DFT results

Bi₄CuAu₅, (110) slab, t ≈ 12 Å, outermost Bi atoms replaced with P
functional: N12
work function Φ: 4.3 eV

monoclinic PdPtTeSe₃ (Pc, monoclinic), (010) surface, 12.0 Å slab
functional: MGGAC
N(E) within ~0.2 eV of EF: 0.250 states/eV per atom

rhombohedral TiMnF₆ (R3̄, rhombohedral), neutral F-site vacancy (VF), 32-atom supercell
functional: DD-r2SCANH
remark: doubtful
calculated widest gap in the density of states around EF: 2.568 eV

CrGe2F6 (P-1), sheet, 1 layer
functional: hybrid DFT (HSE06)
remark: doubtful: it includes the strain energy of another functional's geometry
E_form: -2.3 eV/atom

half-Heusler NiTmSb
functional: DFT (PBEsol)
cell volume per atom: 20 Å³/atom
experiment: volume 20.26 Å³/atom (diffraction)

monoclinic Ga₂In₃Sc₃N₈ (C2/m, monoclinic), neutral In-site vacancy (VIn) (site 2 of 2), 48-atom supercell
functional: OFR2
remark: doubtful: the moment doesn't fit the electron count, so bands are partly filled on this k-mesh
net spin magnetisation per cell: 2.548 μ_B
maximum local spin moment: 0.288 μ_B

monoclinic ZnLiNaO₂ (C2/m, monoclinic), Co dopant on a Li site (CoLi), site fraction 1/6
functional: revM06
calculated gap between the highest occupied and lowest unoccupied levels: 2.041 eV
net spin magnetisation per cell: 2 μ_B
maximum local spin moment: 2.358 μ_B

MnNaRb₂F₆, (100) slab, t ≈ 12 Å, outermost F atoms replaced with Cl
functional: PBEsol+DMFT
largest persistent d-electron local moment in the paramagnet: 4.097 μ_B
largest instantaneous d-shell magnetic moment: 4.179 μ_B

Hf2PdCu (P4/mmm), (110) surface, 6.9 Å film
functional: DFT (r2SCAN)
surface energy σ: 1.8 J m-2

orthorhombic RbCsS₂ (Imm2, orthorhombic), Se dopant on a S site (SeS), doped with 12.5% selenium
functional: M08-SO
calculated widest gap in the density of states around EF: 4.022 eV
calculated gap between the highest occupied and lowest unoccupied levels: 4.022 eV

tetragonal HfNiAs₂ (P4/nmm, tetragonal)
functional: PET-OMat-S (machine-learned potential)
remark: without LO-TO splitting
top zone-centre optical mode: 239 cm⁻¹

monoclinic CoCaTeO₅ (C2/c, monoclinic), (110) surface, 10.1 Å slab
functional: hybrid DFT (HSE06)
surface energy σ: 0.8 J m-2